| crystal | symmetry | case | theory | remark | result | experiment |
|---|---|---|---|---|---|---|
| Mo3S4Te2 | - | sheet, uniaxial strain of -0.8% parallel to the shortest primitive vector | PBE0@PBE | doubtful | electron affinity 2.71 eV | - |
| CuSbCl4 | P2/m | - | MACE-MPA-0+D3(BJ) (machine-learned potential) | without LO-TO splitting | top zone-centre optical mode 261 cm-1 | - |
| ordered Ge1.5Si1.5N4 | No. 146 | -2.4% equibiaxial strain in (10-10) | GGA-PBEsol | - | electron band mass 0.43 m_e | - |
| Ti2SnPbO6 | No. 123 | - | SevenNet-0 (machine-learned potential) | without LO-TO splitting | top zone-centre optical mode 738 cm-1 | - |
| Zn3Ge3As4F4 | No. 44 | in the Zn3Ge3P4F4 lattice | GGA-PBE | - | DOS within ~0.4 eV of E_F 0.254 states/eV per atom | - |
| PdCo3 | No. 44 | collinear AFM, moments changing sign from one (100) plane to the next | GGA-PBE | - | DOS within ~0.4 eV of E_F 1.874 states/eV per atom; largest single-site spin moment (m_max) 1.676 μ_B | - |
| rutile-type ZrO2 | No. 136 | +2.4% equibiaxial strain in (001) | GGA-PBEsol | - | minimum optical phonon frequency ω_min at the Γ point (imaginary modes negative) 121.4 cm-1 | - |
| ScAsGa4Al2N8 | No. 119 | in the ScInGa4Al2N8 lattice | GGA-PBE | - | average nearest-neighbor distance 1.962 Å; avg. NN distance at the As site (4 neighbors) 2.130 Å | - |
| Si5C3Ge2 | No. 44 | at 3 gigapascals | r2SCAN meta-GGA | - | DOS within ~0.2 eV of E_F 0.159 states/eV per atom | - |
| γ-GaSe | R3m | +3% biaxial strain in the (0001) plane | HSEsol | - | calculated min. direct gap 0.769 eV | unstrained GaSe (R3m): band gap 2.0 eV |
| ordered Cd0.875Zn0.125S0.5Te0.5 | No. 160 | - | PET-OMat-S (machine-learned potential) | - | minimum optical phonon frequency ω_min at the Γ point (imaginary modes negative) 15.39 cm-1 | - |
| PtW3S2Se6 | No. 156 | - | PBE+D3(BJ) | - | calculated VBM–CBM gap 0.00 eV | - |
| TiAlSnLaO6 | No. 216 | -3.6% strain along the [001] axis, no transverse cell relaxation | HSE06 hybrid DFT | - | calculated min. direct gap 2.910 eV | - |
| HfTi2N3 | Immm | -2.4% uniaxial strain along [100] | GGA-PBE | - | cell volume per atom 10.3 A^3/atom | - |
| Zr2Rh | I4/mcm | -2.25% biaxial strain in the (001) plane, other dimensions held | r2SCAN meta-GGA | without LO-TO splitting | top zone-centre optical mode 212 cm-1 | - |
| GaIn2ScO6 | No. 146 | - | vdW-DF-cx | - | electron band mass 0.27 m_e | - |